Simulation summary

At the GGA-PBEsol level, PtFe (R-3m) shows a net magnetization of 1.58 Bohr magnetons per atom. Experiment gives PtFe (P4/mmm) a saturation moment per atom of 1.7 μB (magnetization).